When C4TaV3 (Pm-3m, No. 221) is calculated with GGA-PBEsol, the bulk elastic modulus is 326 GPa. When AsN2Zr2 (I4/mmm, No. 139) (at 2 GPa) is calculated with r2SCAN+rVV10, the density of electronic states g(E) within roughly 0.2 eV on either side of the Fermi level is 0.264 states/eV per atom. When N4PbSi2 (P2_1/m, No. 11) is calculated with GFN1-xTB (tight binding), the lowest optical phonon frequency at Γ (imaginary shown as negative) is 54.74 cm⁻¹. When Co3Cu3Ni4 (P3m1, No. 156) (+2% (0001) biaxial strain) is calculated with MACE-MPA-0 (machine-learned potential), the V/N is 12 Å3/atom. When AlGa5N6 (P31m, No. 157) (+0.75% (0001) biaxial strain) is calculated with GGA-PBE, the strain-induced change in total energy is 1.651 meV/atom and the half-trace of the in-plane stress tensor (compression negative) is 2.974 GPa. We ran GFN1-xTB (tight binding) on N8Si5Zr (I-4, No. 82) (+0.75% (001) biaxial strain) (remark: doubtful) and found that its hole effective mass (harmonic mean over directions) is 3.209 m0. We ran rev-vdW-DF2 on Ge4SSe3 (Pm) (+1.2% biaxial strain in the (001) plane) and found that its unit cell dimension a is 8.830 angstrom, its b-axis length is 3.885 angstrom, its cell length c is 10.85 angstrom, its D_calc is 4.990 g/cm3, its avg. NN distance rNN is 2.547 angstrom and its minimum distance from Se to its nearest neighbors is 2.573 angstrom. We ran MACE-MPA-0 (machine-learned potential) on Li2O6PTa (R3, No. 146) (remark: without LO-TO splitting) and found that its maximum zone-center phonon frequency (no LO-TO splitting) is 863 cm⁻¹. When MnNbSi2 (Pmn2_1, No. 31) is calculated with DFT-LDA, the net magnetic moment μ is 0.2 μB per atom. When MnO6RuY2 (Fm-3m, No. 225) is calculated with DFT-LDA, the lowest optical phonon frequency at Γ (imaginary shown as negative) is -331.0 cm⁻¹. When IrMn (P4/mmm) is calculated with PW91, the net magnetic moment μ is 0.0 μB per atom. We ran GGA-PBE on Cu2Ir (P-3m1, No. 164) (-4.5% (0001) biaxial strain) and found that its unit cell dimension a is 2.544 angstrom, its cell length c is 6.608 angstrom, its D_calc is 14.32 g/cm3, its avg. NN distance rNN is 2.544 angstrom, its longest Cu–X distance (X = first-shell neighbor) is 2.696 angstrom and its strain perpendicular to the (0001) plane is 3.518 %. When CrMo2N4W (P3m1, No. 156) (-1.5% biaxial strain in (0001), no Poisson relaxation) is calculated with GGA-PBE (remark: doubtful), the density of electronic states g(E) within roughly 0.2 eV on either side of the Fermi level is 0.470 states/eV per atom, the strain-induced change in total energy is 12.07 meV/atom and the half-trace of the in-plane stress tensor (compression negative) is -13.14 GPa. When CdPb3Sn2Te6 (Amm2, No. 38) (-1% (100) biaxial strain) is calculated with GGA-PBE, the V/N is 33 Å3/atom. When CoNi3Pt4Si8 (Pm, No. 6) is calculated with GGA-PBE, the density of electronic states g(E) within roughly 0.4 eV on either side of the Fermi level is 0.275 states/eV per atom. When Nb5P6 (P6_3/mcm, No. 193) is calculated with GGA-PBE, the computed VBM–CBM gap is 0.0 eV. We ran GGA-PBE on ordered Zr0.25Ti0.75O2 (C222, No. 21) (+2.4% (100) biaxial strain) and found that its electron band mass is 0.68 m0. We ran r2SCAN+rVV10 on B2 CuPd (Pm-3m, No. 221) and found that its bulk elastic modulus is 182 GPa. When tungsten triselenide (WSe3) (P4/nmm, No. 129) is calculated with r2SCAN+rVV10 (remark: doubtful), the density of electronic states g(E) within roughly 0.2 eV on either side of the Fermi level is 0.300 states/eV per atom. We ran PET-MAD-S 1.6 (machine-learned potential) on ordered AlP0.5As0.5 (R3m, No. 160) (+4.5% (0001) biaxial strain) and found that its strain-induced change in total energy is 42.04 meV/atom and its half-trace of the in-plane stress tensor (compression negative) is 6.534 GPa. When Lu3SSc5 (P-62m, No. 189) is calculated with r²SCAN, the V/N is 24 Å3/atom. When α-sodium disulfide (P-62m, No. 189) is calculated with GGA-PBEsol, the V/N is 22 Å3/atom. In the lab, NaS (R-3m) shows a volume of 26.23 Å³/atom (diffraction). When Co2Ni3Si10 (I4/mmm, No. 139) (-4.5% (001) biaxial strain) is calculated with GGA-PBEsol, the density of electronic states g(E) within roughly 0.4 eV on either side of the Fermi level is 0.216 states/eV per atom, the strain-induced change in total energy is 39.59 meV/atom and the half-trace of the in-plane stress tensor (compression negative) is -11.36 GPa. When HfPtSe6V (P3m1, No. 156) (-2% (11-20) biaxial strain) is calculated with PBE+D3(BJ), the net magnetic moment μ is 0.1 μB per atom.